| formula | space group | system | method | remark | top zone-centre optical mode [cm⁻¹] | lab value |
|---|---|---|---|---|---|---|
| W₂VTa | Pmmm | - | PBEsol | without LO-TO splitting | 290 | - |
| InSc₂N₃ | P3̄m1 | +3% (0001) biaxial strain | LDA | without LO-TO splitting | 594 | - |
| zinc-blende aluminum phosphide | F4̄3m | -1.6% (001) biaxial strain | PET-OMat-S (machine-learned potential) | without LO-TO splitting | 439 | unstrained AlP (zincblende, F-43m): zone-centre TO phonon = 54.5 meV |
| β-GaS | P63/mmc | +4.5% biaxial strain in the (0001) plane | PET-OMAD-S+D3(BJ) (machine-learned potential) | without LO-TO splitting | 337 | unstrained GaS (β, P63/mmc): highest zone-centre phonon = 360.7 cm⁻¹ (298 K, A1g mode, Raman) |
| ordered WGe₀.₅Si₁.₅ | P2/m | - | PET-OMat-S (machine-learned potential) | without LO-TO splitting | 406 | - |
| PbSe | - | sheet | LDA | without LO-TO splitting | 176 | - |
| antifluorite magnesium stannide | - | - | optB86b-vdW | without LO-TO splitting | 214 | highest zone-centre phonon = 221 cm⁻¹ (antifluorite, ceramic, 300 K, Raman spectroscopy) |
| YCo6Ge6 | P6/mmm | - | PET-OMat-S (machine-learned potential) | without LO-TO splitting | 335 | - |
| CdI2-type hafnium diselenide | - | under biaxial strain of -3% in the (0001) plane, other dimensions fixed | PET-MAD-S 1.6+D3(BJ) (machine-learned potential) | without LO-TO splitting | 245 | - |
| GaInCu₂O₄ | P3̄m1 | +0.8% (101̄0) biaxial strain | PBE | without LO-TO splitting | 674 | - |
| MnCo | Pm3̄m | - | PBEsol | without LO-TO splitting | 274 | - |
| Sn₂Si₆C₇Ge | P3m1 | - | MACE-MPA-0 (machine-learned potential) | without LO-TO splitting | 823 | - |